Simulation summary

Calculations on Cs3ReO5 in P212121 with r²SCAN0 yield a theoretical energy gap of 5.5 eV.

With HSE06, we obtain for cubic magnesium telluride (MgTe) in F-43m a theoretical energy gap of 3.3 eV. As measured, MgTe (F-43m) has a band gap of 3.67 eV (2 K).

Calculations on orthorhombic beryllium silicon nitride (BeSiN2) in Pmc2_1 with HSE06 yield a theoretical energy gap of 6.4 eV.

Calculations on cubic AsPtSb in P2_13 with HSE06 yield a theoretical energy gap of 0.3 eV.

With r2SCAN, we obtain for Hf8Ti3Ta5Al12 in Cmm2 a theoretical energy gap of 0.0 eV.

Calculations on anti-K2NiF4-type Bi2Ca4O with r2SCAN yield a theoretical energy gap of 1.2 eV.

With HSE06, we obtain for wolframite-type InVO4 in P2/c a theoretical energy gap of 3.1 eV.

Calculations on tetragonal Al2GeTe in I-42d with HSE06 yield a theoretical energy gap of 1.6 eV.

Calculations on dmitryivanovite (calcium monoaluminate) with HSE06 yield a theoretical energy gap of 6.3 eV.

Calculations on monoclinic As4BeCd in Pc with r²SCAN+rVV10 yield a theoretical energy gap of 0.9 eV.

With HSE06, we obtain for cubic Al3FeN4 in P-43m a theoretical energy gap of 2.9 eV.

With HSE06, we obtain for rhombohedral B3BiC3Lu2Ni in R3 a theoretical energy gap of 0.4 eV.

With HSE06, we obtain for α-zinc metaphosphate in C2/c a theoretical energy gap of 7.0 eV.

With HSE06, we obtain for tetragonal Li2N4SnZn3 in I-42m a theoretical energy gap of 1.5 eV.

Calculations on tetragonal BCuS4Sr in P4_2/mnm with HSE06 yield a theoretical energy gap of 1.1 eV.

With HSE06, we obtain for half-Heusler NiSbSc in F-43m a theoretical energy gap of 0.4 eV. When it is measured, the band gap is 0.38 eV (Arrhenius fit of resistivity).